Simulation summary

Q: What does GGA-PBEsol give for anatase TiO2 [I41/amd]?
A: The calculated direct band gap is 2.44 eV.
In the lab, TiO2 (I41/amd) shows a smallest direct gap of 3.98 eV (anatase, experiment quoted from earlier work).

Task: estimate the r2SCANh result for EuTiO3 [Pm-3m].
Answer: formation enthalpy -3.47 eV atom⁻¹

Q: What does BEEF-vdW give for the Gd-Ag compound GdAg$_2$ [I4/mmm]?
A: The cell volume per atom is 23.3 Å^3/atom.
Experiment gives GdAg2 (I4/mmm) a volume of 21.84 Å³/atom (diffraction).

Task: estimate the r2SCAN+rVV10 result for SbTeI [C2/m].
Answer: lattice constant a 13.865 angstrom, b 4.250 angstrom, lattice parameter c 9.355 angstrom and interaxial angle β 129.02 °
Experiment gives it a = 13.698, b = 4.229, c = 9.191 Å (monoclinic, single crystal, single-crystal XRD, on the paper's own axes).

Q: What does r2SCANh give for filled skutterudite CeFe4P12 [Im-3]?
A: The bulk modulus B is 166 GPa.
In the lab, it shows a bulk modulus of 162 GPa (filled skutterudite, high-pressure X-ray diffraction).

Task: estimate the BEEF-vdW result for V$_2$GeC [P6$_3$/mmc].
Answer: formation enthalpy -0.45 eV atom⁻¹

Q: What does GGA-PBEsol give for C15 HfV$_2$ [Fd-3m]?
A: The isotropic shear modulus is 3.24 GPa, the isotropic modulus of elasticity E is 9.65 GPa, the aggregate Poisson's ratio is 0.490, the elastic constant C$_{11}$ is 163 GPa, the elastic constant C$_{12}$ is 152 GPa and the elastic constant C$_{13}$ is 152 GPa.
Experiment gives it a Poisson's ratio of 0.37 (300 K, ultrasonic), a C11 of 128 GPa (Laves C15, 200 K) and a C12 of 102 GPa (Laves C15, 200 K).

Task: estimate the r2SCAN+D3 result for rock salt NaI.
Answer: isotropic shear modulus 11.1 GPa, isotropic modulus of elasticity E 27.8 GPa, aggregate Poisson's ratio 0.254, elastic constant C$_{11}$ 40.8 GPa, elastic constant C$_{12}$ 7.8 GPa and elastic constant C$_{13}$ 7.8 GPa
Experimentally, NaI (Fm-3m) has a shear modulus of 8.56 GPa (rock salt, single crystal, 298 K, Hill average of single-crystal constants, ultrasonic pulse), a Young's modulus of 22 GPa, a Poisson's ratio of 0.28 (single crystal, 300 K, isotropic average of handbook single-crystal elastic constants), a C11 of 29.31 GPa (single crystal, 293 K, ultrasonic) and a C12 of 9.12 GPa (single crystal, 300 K).